Simulation summary

Q: What does HSE06 give for Cs₂RuCl₅Br (I4mm) (uniaxial strain ε = +1.5% along [100])?
A: The net magnetic moment is 0.2 μB/atom.

Task: estimate the PBEsol result for AgNi (P4/mmm).
Answer: net magnetic moment 0.1 μB/atom

Q: What does PBEsol give for V8O15 (P-1) (+2.25% uniaxial strain along [010]) (remark: doubtful: the smearing may have much effect on the result)?
A: The net magnetic moment is 0.4 μB/atom.

Q: What does N12 give for MoPO₅ (C2/c)?
A: The net magnetic moment is 0.1 μB/atom.

Task: estimate the r²SCAN result for Sr₃MgV₂O₉ (P3̄m1).
Answer: net magnetic moment 0.0 μB/atom

Q: What does HSE06 give for Ba₂MgMnO₆ (Fm3̄m)?
A: The net magnetic moment is 0.1 μB/atom.

Q: What does OFR2 give for B19 TiAu (Pmma) (under an applied pressure of 2.5 GPa) (remark: doubtful)?
A: The net magnetic moment is 0.5 μB/atom.

Task: estimate the r²SCAN result for Co₇Pd (P6̄m2) (-0.5% (101̄0) biaxial strain).
Answer: net magnetic moment 1.6 μB/atom

Q: What does PBEsol give for Ni₄Sn (R3̄m) (fixed Cu₄Sn cell)?
A: The net magnetic moment is 0.4 μB/atom.

Q: What does HSE12s give for Hf₅Ir₄Co (P4/mmm) (remark: not the ground state)?
A: The net magnetic moment is 0.2 μB/atom.

Q: What does BEEF-vdW give for Sc₅Fe₄Pd (P4/mmm)?
A: The net magnetic moment is 0.6 μB/atom.

Q: What does r²SCAN give for Cr₃WTi₂C₆ (C2/m) (uniaxial strain ε = -1.5% along [010])?
A: The net magnetic moment is 0.5 μB/atom.

Q: What does PBEsol give for KFeO3 (Pm-3m) (on the lattice of KOsO3)?
A: The net magnetic moment is 0.9 μB/atom.

Q: What does r²SCAN give for Co6In2SnSb (P-6m2)?
A: The net magnetic moment is 0.8 μB/atom.

Task: estimate the HSE06 result for MgVS₂ (C2/m).
Answer: net magnetic moment 0.0 μB/atom

Q: What does LDA+U give for NiBiF5 (C2/c) (spins 90° spiral)?
A: The net magnetic moment is 0.0 μB/atom.

Task: estimate the LDA result for BaSrCo₄O₈ (P3̄1m) (remark: not the ground state).
Answer: net magnetic moment 0.5 μB/atom

Q: What does PBEsol give for Ti₂WCr₃ (P4/mmm)?
A: The net magnetic moment is 0.1 μB/atom.

Q: What does PBEsol give for Mn₃S₂Se (P6₃mc)?
A: The net magnetic moment is 2.5 μB/atom.

Task: estimate the HISS result for DyCsSe₂ (R3̄m).
Answer: net magnetic moment 1.2 μB/atom

Q: What does optB86b-vdW give for La₂FeIr₄Sn₃ (P4̄m2) (fixed La₂FeIr₄Ge₃ cell)?
A: The net magnetic moment is 0.2 μB/atom.

Q: What does r2SCAN+SOC give for CoNi (R3̄m)?
A: The net magnetic moment is 1.2 μB/atom.
Experimentally, CoNi (alloy, Fm-3m) has a saturation moment per atom of 1.235 μB (magnetic induction).

Q: What does rVV10 give for BaCaRuBO₆ (F4̄3m) (remark: not the ground state)?
A: The net magnetic moment is 0.2 μB/atom.

Q: What does PBEsol give for SrCoNiP₂ (C2)?
A: The net magnetic moment is 0.1 μB/atom.